Computed values

| crystal | symmetry | case | experiment | method | remark | ω_max(Γ) [cm⁻¹] |
|---|---|---|---|---|---|---|
| SbTe4 | P4/mcc, #124 | - | - | PET-OMAD-S (machine-learned potential) | without LO-TO splitting | 152 |
| SiGe | Imm2, #44 | +2% biaxial strain in the (001) plane | Si0.5Ge0.5 (diamond-type random alloy, Fd-3m): highest zone-centre phonon = 490 cm⁻¹ (film, 300 K, Raman scattering) | GFN1-xTB (tight binding) | without LO-TO splitting | 409 |
| CoPt3Ni2Cu6 | Pmm2 | - | - | EAM (force field) | without LO-TO splitting | 286 |
| In3GaSe4 | Cmmm | - | - | r2SCAN meta-GGA | without LO-TO splitting | 147 |